Crystal	Symmetry	Case	Functional	Remark	Result	expt.
Ge₅Sn	#119	-	DFT-PBE	-	density 5.150 g/cm³; mean distance to the nearest neighbour 2.542 Å; lattice constant a 4.179 Å; lattice constant c 17.79 Å; mean distance from the Sn site to its 4 nearest neighbours 2.643 Å	-
Mo₃WS₈	#8	-	PET-OMat-S+D3(BJ) (machine-learned potential)	-	volume 17.5 Å³ per atom	-
Al₂BiScO₆	#146	+1.6% [0001] uniaxial strain, lateral dimensions fixed	DFT-PBE	-	static dielectric constant 28.3	-
Mo₂WTaN₄	#156	-	vdW-DF-C09	doubtful: it includes the strain energy of another functional's geometry	formation energy -0.96 eV per atom	-
TaLa₂SbO₈	#8	(010)-plane biaxial strain: +1%	PET-OMAD-S+D3(BJ) (machine-learned potential)	-	energy relative to the unstrained cell 1.683 meV/atom; mean in-plane stress, positive in tension 1.841 GPa	-
Ti₂ZrHfSe₈	#21	(010)-plane biaxial strain: -1.5%	DFT-r2SCAN	-	volume 24.6 Å³ per atom	-
MgCaH₄	#11	(010)-plane biaxial strain: -1.5%	DFT-PBE	-	energy relative to the unstrained cell 1.327 meV/atom; mean in-plane stress, positive in tension -1.168 GPa	-
SnSi₅	#156	under +2.4% shear between [0001] and [112̄0]	DFT-PBEsol	without LO-TO splitting	highest zone-center phonon frequency 481 cm⁻¹	-
Al₂ScBN₄	#6	constrained to the GaAl₂BN₄ lattice	PBE0	-	calculated smallest direct gap 5.378 eV	-
Cd₂SeTe	#115	-	GW (G₀W₀@PBE)	-	calculated band gap 1.11 eV	-
V₂Nb₃CN₄	#38	-	PET-MAD-S 1.6 (machine-learned potential)	without LO-TO splitting	highest zone-center phonon frequency 639 cm⁻¹	-
GaAl₂InAs₃Sb	#1	P1 ordering, 58% unlike pairs	PET-MAD-S 1.6 (machine-learned potential)	-	bulk modulus 59 GPa	-
Al₃GaSc₂N₆	#12	-	PET-OMat-S (machine-learned potential)	-	lowest optical phonon at the zone centre (negative if imaginary) 156.9 cm⁻¹	-
ZnHgS₂	#186	-	DFT-PBEsol	-	hole mass (harmonic mean over directions) 0.163 m_e; shear modulus (Hill average) 22.23 GPa; Young's modulus (Hill average) 60.04 GPa; elastic constant C11 91.60 GPa; elastic constant C12 51.56 GPa	-
rutile SnO2	P42/mnm	-	DFT-HSE06	-	calculated band gap 2.37 eV	band gap 3.7 eV (n-type)
α-Sn	Fd-3m	-	DFT (LDA)	-	Poisson's ratio (Hill average) 0.280; Vickers hardness (empirical estimate) 3.512 GPa; longitudinal speed of sound in a polycrystal 3.609 km/s; transverse speed of sound in a polycrystal 1.994 km/s; elastic Debye temperature 204.8 K	Debye temperature 210 K (gray, calorimetric, low-temperature limit); Sn (I41/amd): Vickers hardness 5 kgf/mm² (typical value), transverse speed of sound 1.67 km/s (polycrystal, 295 K); Sn (tetragonal, I41/amd): Poisson's ratio 0.33 (298 K); Sn (white, I41/amd): longitudinal speed of sound 3.3 km/s (298 K)
K₃Cl₂Br	#71	-	DFT-PBE	-	lowest optical phonon at the zone centre (negative if imaginary) 64.08 cm⁻¹; mean electronic relative permittivity 2.358	-
Ta₂ZrN₃	#164	-	DFT-r2SCAN	-	density of states within about 0.2 eV of the Fermi level 0.351 states/eV per atom	-
ZrGeSi₂O₈	#12	(001)-plane biaxial strain: +2.4%	DFT-PBEsol	-	hole mass (harmonic mean over directions) 1.566 m_e; energy relative to the unstrained cell 13.11 meV/atom; mean in-plane stress, positive in tension 9.295 GPa	-
Ti2Co3Ag	R-3m	-	MACE-MPA-0 (machine-learned potential)	without LO-TO splitting	highest zone-center phonon frequency 336 cm⁻¹	-
H₂HgGeO₄	#26	constrained to the H₂HgSiO₄ lattice	DFT-r2SCAN	doubtful: a control may not isolate what it is meant to, or may not be quite as described	mean distance to the nearest neighbour 1.393 Å; mean distance from the Ge site to its 6 nearest neighbours 1.894 Å	-
Al₃Zr₃C₅	#194	-	PET-OMat-S (machine-learned potential)	-	formation energy -0.61 eV per atom	-
Ni₂CoFeB₄	#25	under +3% shear between [100] and [010]	PET-OMat-S (machine-learned potential)	-	energy relative to the unstrained cell 3.343 meV/atom; shear stress 4.561 GPa	-
Hf2ZrMoN4	P4mm	-	DFT-PBE	-	density of states within about 0.2 eV of the Fermi level 0.466 states/eV per atom	-